At the rVV10 level, Hf2SnNbSe8 (No. 156) shows a density of states within about 0.4 eV of the Fermi level of 0.264 states/eV per atom.
At the PET-MAD-S 1.6 (machine-learned potential) level, SrPb2Se3 (P-3m1) shows an elastic constant C44 of 38.68 GPa, a Poisson's ratio (Hill average) of 0.266, a longitudinal speed of sound in a polycrystal of 3.487 km/s, a transverse speed of sound in a polycrystal of 1.970 km/s and an elastic Debye temperature of 209.9 K.
According to MS1, Mg3BN3 (No. 194) (ε_biax = -1.5% in the (0001) plane) has a volume of 12.1 Å³ per atom. In experiments on unstrained Mg3BN3 (P63/mmc), the volume is 12.46 Å³/atom (diffraction).
According to DFT (LDA), TiCu3 (Pm-3m) (on the lattice of TiPd3) has a lowest optical phonon at the zone centre (negative if imaginary) of 86.86 cm⁻¹.
At the DFT-PBEsol level, LiVPd2 (No. 123) shows a density of states within about 0.2 eV of the Fermi level of 0.818 states/eV per atom, a mean Fermi velocity of 3.646 10⁵ m/s, a shear modulus (Hill average) of 56.45 GPa, a Young's modulus (Hill average) of 141.9 GPa, an elastic constant C11 of 261.7 GPa and an elastic constant C12 of 49.14 GPa.
At the DFT-HSE06 level, BaO2 (No. 63) shows a calculated smallest direct gap of 4.484 eV.
According to MS-B86bl, BaPdCuSi (No. 160) has an energy of formation of -0.45 eV per atom.
According to DFT-PBEsol, Hf2P2TeSe (No. 44) has a volume of 19.4 Å³ per atom.
At the DFT-HSE06 level, WNbC2 (P31m) shows a calculated band gap of 0.00 eV.
According to PET-OMat-S (machine-learned potential), rock-salt AlN (ε_biax = +1.2% in the (001) plane) has a mean lattice thermal conductivity at 300 K of 49.76 W/(m K), a lattice thermal conductivity across the c axis at 300 K of 48.24 W/(m K), a lattice thermal conductivity along the c axis at 300 K of 52.80 W/(m K) and a mean lattice thermal conductivity at 300 K with a single isotope of each element of 49.79 W/(m K). Experimentally, unstrained AlN (P63mc) has a thermal conductivity of 285 W/(m K) (295 K). Experimentally, unstrained AlN (phase not stated) has a thermal conductivity of 209 W/(m K) (ceramic, sintered with 5% Y2O3 + 1.0% C, yttrium aluminate second phase). Experimentally, unstrained AlN (wurtzite, P63mc) has a thermal conductivity of 2.85 W/(cm K) (300 K, highest measured value).
At the DFT-r2SCAN level, La2S2Se (No. 71) (remark: without LO-TO splitting) shows a top optical phonon of 263 cm⁻¹.
According to DFT-r2SCAN, Ga3B2NAs4 (No. 160) (at the lattice parameters of Ga3B2NP4) (remark: doubtful: the result may have an error that comes from the set-up or the analysis) has a mean distance from the As site to its first shell of neighbours of 2.095 Å.